Computed values

formula	symmetry	case	functional	remark	calculated smallest direct gap [eV]	lab value
cadmium sulphide	P6₃/mmc	(101̄0) facet, 9.9 Å thick	revPBE	-	0.820	bulk CdS (greenockite, P63mc): band gap = 2.4 eV
cubic boron phosphide	-	-	HSE06@PBE	-	4.320	BP (F-43m): smallest direct gap = 4.25 eV (film, photo- and electroreflectance)
In4TeSeS2	Cm	-	HSE06@PBE	-	1.069	-
Na3LiS4	P-6m2	(11-20) surface, 10.8 Å film	vdW-DF	-	1.287	-
wurtzite Si₀.₅Ge₀.₅	P6₃mc	(112̄0) facet, d_slab = 5.9 Å, hydrogen termination	RPBE	-	2.651	-
In₂GaPAs₂	P3m1	(112̄0) facet, 8.4 Å thick	hybrid DFT (HSE06)	-	1.718	-
4H-germanium	-	(0001) facet, d_slab = 6.7 Å, hydrogen termination	DFT (PBE)	-	0.588	-
InAlPAs	P3m1	(11-20) surface, 6.2 Å film	HSE06@PBE	-	1.611	-
molybdenum sulfide selenide	C2/m	-	optB86b-vdW	-	1.337	-
Ga₃PAs₂	Imm2	(010) facet, 12.0 Å thick	HSE06@PBE	-	1.794	-
MgLiP	P6̄2m	(101̄0) facet, 22.7 Å thick	RPBE	-	0.838	-
In₂GaAsSb₂	Imm2	(010) facet, 13.5 Å thick	RPBE	doubtful: the gap is so narrow that the bands may be crossed or inverted	0.047	-
silicon dioxide	-	(010)-oriented film, thickness ≈ 9 Å	DFT-LDA	-	1.580	-
Mg₂LaTaO₆	R3̄	(112̄0) facet, 11.1 Å thick	DFT (PBEsol)	-	3.860	-
ordered Ge₀.₅Si₀.₅O₂	Cmmm	-	PBE0@PBE	-	5.388	-
TiRuO₄	I4₁md	(110) facet, 4.6 Å thick	DFT (r2SCAN)	doubtful: the gap is so narrow that the bands may be crossed or inverted	0.117	-